Simulation summary

ordered In0.5Ga0.5P (P3m1, trigonal) by PBE => cell volume per atom 23.6 Å^3/atom
ordered GaP0.25As0.75 (Pmm2, orthorhombic), neutral arsenic vacancy (site 2 of 2), 32-site supercell by PBE (remark: doubtful) => net spin magnetisation per cell 0.147 μ_B, maximum spin magnetic moment on a single atom 0.028 μ_B
B1 scandium mononitride, (110)-oriented surface, thickness t = 7.9 Å by PBEsol => surface formation energy 3.04 J/m^2
Li4Nb3Mn3Te2O16 (Cm, monoclinic), neutral lithium vacancy (site 1 of 4), 28-site supercell by r2SCAN (remark: not the ground state) => net spin magnetisation per cell 15 μ_B, maximum spin magnetic moment on a single atom 4.060 μ_B
S (P3221) by PBE+D3(BJ) => cell volume per atom 23.8 Å^3/atom [lab value: S (Fddd): volume 25.32 Å³/atom (diffraction)]
ordered In0.5Ga0.5P0.5Sb0.5 (P3m1, trigonal), (11-20)-oriented surface, thickness t = 4.2 Å by PBEsol => average nearest-neighbor distance 2.421 Å, vertical distance between the film's topmost and bottommost nuclei 2.853 Å, minimum atomic pair distance r_min 2.301 Å
GaAl4P5 (I-4) by PET-OMat-S (machine-learned potential) => wavenumber of the lowest-lying optical phonon at the Brillouin zone centre (negative if imaginary) 134.8 cm-1
2H-WS2 (P63/mmc), sheet, 2 layers by r2SCAN+rVV10 => E_vac − E_VBM 5.55 eV [lab value: WS2 (R3m): ionisation energy 5.74 eV (film, 1 layer)]